First-principles data

Formula, Symmetry, Theory, Calculated band gap [eV], experiment
C2H7B7P2ICl, P21/c, hybrid DFT (HSE06), 4.35, -
SbF3, Ama2, r2SCAN+rVV10, 5.07, optical gap 4.3 eV (UV-vis-NIR absorption edge)